When HfCo₄Zn₂Ge (space group P4/mmm) is calculated with PBEsol, the volume is 12.1 Å³ per atom.

When FeSbSe (space group P2₁/c) (+2.4% biaxial strain in the (001) plane, other dimensions held) is calculated with PBEsol, the energy relative to the unstrained cell is 19.38 meV/atom and the mean in-plane stress, positive in tension is 7.039 GPa.

When Cs2ZnSi (space group Cmcm) is calculated with PBEsol+D3(BJ), the mean electron mass is 0.47 electron masses.

We ran LDA+SOC on InSiTe₃ (space group P3̄1m) (+4.5% shear strain between [11-20] and [1-100]) (remark: doubtful: the gap is so narrow that the bands may be crossed or inverted) and found that its theoretical smallest direct gap is 0.477 eV.

We ran mBEEF on Na₂US₃ (space group C2/m) (remark: doubtful: the cell isn't fully relaxed) and found that its largest spin moment on one atom is 2.099 μB.

We ran BEEF-vdW on CrPt₄NiP (space group P4/mmm) and found that its theoretical band gap is 0.00 eV.

When SnPt₂SSe₅ (space group P3m1) is calculated with r2SCAN+D3(BJ), the lattice constant a is 3.731 Å, the lattice constant c is 16.70 Å, the density is 7.722 g/cm³, the mean distance to the nearest neighbour is 2.550 Å, the shortest distance from Sn to its first shell of neighbours is 2.597 Å and the longest distance from Sn to its first shell of neighbours is 2.684 Å.

When C6H4BCl3N2Se (space group C2/m) is calculated with rVV10, the volume is 14.0 Å³ per atom. Measurements on C6H4BCl3N2Se (C2/m) find a volume of 14.43 Å³/atom (296 K, diffraction).

When InAsS₄ (space group I4̄) is calculated with PBEsol, the lowest optical phonon at the zone centre (negative if imaginary) is 68.65 cm⁻¹, the mean electronic relative permittivity is 6.360, the long-wavelength refractive index (mean over directions) is 2.522 and the birefringence (extraordinary less ordinary index) is 0.088.

We ran HSE06 on La2ScAlO6 (space group C2/m) and found that its mean electron mass is 0.71 electron masses.

When Cr₂TaNbC₄ (space group Imma) (Imma order with 62% unlike pairs) is calculated with PET-OMat-S (machine-learned potential) (remark: not the ground state), the energy of formation is -0.14 eV per atom.

When CrVZrN3 (space group P3m1) is calculated with SOGGA11, the density of states within about 0.2 eV of the Fermi level is 0.506 states/eV per atom, the spin polarisation near the Fermi level is -1.76 % and the largest spin moment on one atom is 2.225 μB.

We ran MACE-MPA-0 (machine-learned potential) on YSeS (space group Cm) and found that its lowest optical phonon at the zone centre (negative if imaginary) is 64.53 cm⁻¹.

We ran HSE06 on HfTa2Co3Zn6 (space group Cmm2) (remark: doubtful: it includes the strain energy of another functional's geometry) and found that its energy of formation is 0.07 eV per atom.

We ran PBEsol+DMFT on Cs2NaMnH6 (space group P-3m1) (+3% biaxial strain in the (0001) plane) and found that its largest lasting moment of a d shell in the paramagnet is 2.249 μB and its largest instantaneous moment of a d shell is 2.527 μB.

When Na₂Zn₂AsP (space group P4̄m2) is calculated with HSEsol, the theoretical smallest direct gap is 1.014 eV.